{"formula": "Pd7Ga2", "sg": "C2/m, monoclinic", "xc": "GGA-PBE", "bulk modulus B0 [GPa]": 161}
{"formula": "CaCl2-type platinum dioxide", "observed": "PtO2 (Pa-3): bulk modulus 314 GPa", "xc": "r2SCAN meta-GGA", "bulk modulus B0 [GPa]": 237}
{"formula": "ScNi2As2", "sg": "I4/mmm", "xc": "r2SCAN meta-GGA", "bulk modulus B0 [GPa]": 129}
{"formula": "Ag2Hg3S4", "sg": "Pban, orthorhombic", "xc": "r2SCAN+rVV10", "bulk modulus B0 [GPa]": 30}
{"formula": "Gd4Ga2O", "sg": "I4/mmm, tetragonal", "xc": "r2SCAN meta-GGA", "bulk modulus B0 [GPa]": 73}
{"formula": "Mg4CoO5", "sg": "I4/m, tetragonal", "xc": "r2SCAN+U", "bulk modulus B0 [GPa]": 172}
{"formula": "Ti2Ni4Al3", "sg": "R-3m, rhombohedral", "xc": "GGA-PBE", "bulk modulus B0 [GPa]": 142}
{"formula": "TaNbCN", "sg": "R3m", "case": "no spin", "xc": "r2SCAN meta-GGA", "bulk modulus B0 [GPa]": 323}
{"formula": "Rb2PtS2", "sg": "Immm", "xc": "r2SCAN+rVV10", "bulk modulus B0 [GPa]": 41}
{"formula": "RbAu3P6", "sg": "P2/m, monoclinic", "xc": "r2SCAN meta-GGA", "bulk modulus B0 [GPa]": 33}
{"formula": "CaAgBi", "sg": "P63mc, hexagonal", "xc": "r2SCAN meta-GGA", "bulk modulus B0 [GPa]": 50}
{"formula": "LaRhAl4Si2", "sg": "P4/mmm, tetragonal", "xc": "r2SCAN meta-GGA", "bulk modulus B0 [GPa]": 106}
{"formula": "CaCuAs", "sg": "P63/mmc, hexagonal", "xc": "r2SCAN meta-GGA", "bulk modulus B0 [GPa]": 71}
{"formula": "NiVSe", "sg": "Pnma, orthorhombic", "xc": "GGA-PBE", "bulk modulus B0 [GPa]": 115}
{"formula": "K2RuCuAs2", "sg": "P-4m2, tetragonal", "xc": "r2SCAN meta-GGA", "bulk modulus B0 [GPa]": 31}
{"formula": "Nb2O5 (niobium pentoxide)", "sg": "C2/m, monoclinic", "xc": "r2SCAN+rVV10", "bulk modulus B0 [GPa]": 102}